Cd5Hg3Te8 (space group Pm, #6), Pm order with 54% unlike pairs; DFT-r2SCAN; volume: 35.4 Å³ per atom
ErNi4Sn6 (space group I-42m, #121); DFT-PBE; volume: 19.8 Å³ per atom
hcp Pt; optB86b-vdW; volume: 15.5 Å³ per atom [measured: Pt (Fm-3m): volume 15.09 Å³/atom (diffraction)]
HfTi3N4 (space group R-3m, #166), +2% uniaxial strain along [0001]; PET-MAD-S 1.6 (machine-learned potential); volume: 10.2 Å³ per atom
ScNi6Si6 (space group P6/mmm, #191); DFT-PBE; volume: 12.3 Å³ per atom
TaNb2PO10 (space group Pm, #6); DFT-PBEsol; volume: 13.0 Å³ per atom
LaAgTa2O7 (space group I-4m2, #119); DFT-PBEsol; volume: 14.5 Å³ per atom
Li5PH2 (space group P4/mmm, #123); PBE+D3(BJ); volume: 12.5 Å³ per atom
SnSi4Ge5 (space group I-4m2, #119), +2% uniaxial strain along [001]; DFT-PBEsol; volume: 22.7 Å³ per atom
SnGe3Te4 (space group Cm, #8), -0.5% biaxial strain in the (001) plane; DFT-PBEsol; volume: 27.1 Å³ per atom
LiY3Pd2Mg2 (space group R-3m, #166); PET-OMat-S (machine-learned potential); volume: 23.9 Å³ per atom
Ru2GeSi (space group P2_1, #4); DFT (LDA); volume: 13.3 Å³ per atom
γ-SnF2 (space group P4_12_12, #92); PET-OMAD-S (machine-learned potential); volume: 17.5 Å³ per atom [measured: SnF2 (P212121): volume 18.11 Å³/atom (diffraction)]
MoReTe4 (space group P-6m2, #187); rev-vdW-DF2; volume: 25.5 Å³ per atom
CsRbCa2Cl6 (space group P4/mmm, #123); DFT-PBEsol; volume: 30.4 Å³ per atom
W4Mo3 (space group C2/m, #12), -0.75% uniaxial strain along [001]; EAM (force field); volume: 15.8 Å³ per atom
VOF3 (space group Pnc2), -0.75% biaxial strain in the (100) plane; PBE+D3(BJ); volume: 13.6 Å³ per atom [measured: unstrained VOF3 (P21/c): volume 13.02 Å³/atom (183 K, diffraction)]
TiCoGa5 (space group P4/mmm, #123), +1% uniaxial strain along [001]; rev-vdW-DF2; volume: 15.4 Å³ per atom
W2MoSi6 (space group C222, #21), +1% biaxial strain in the (100) plane; DFT-PBEsol; volume: 13.5 Å³ per atom
SrCd2Si2 (space group P-3m1, #164); MACE-MPA-0 (machine-learned potential); volume: 26.4 Å³ per atom
PdSi (space group Pmmn, #59), at 1.5 GPa; DFT-PBE; volume: 14.5 Å³ per atom [measured: PdSi (Pnma) at ambient pressure: volume 14.51 Å³/atom (diffraction)]
alpha-NaBH4 (space group F-43m, #216); CHGNet 0.3.0+D3(BJ) (machine-learned potential); volume: 8.8 Å³ per atom
Ge5Si11 (space group Pm, #6), -2% biaxial strain in the (010) plane; Tersoff (force field); volume: 20.2 Å³ per atom
HgSn2 (space group Fm-3m); DFT-PBE; volume: 30.5 Å³ per atom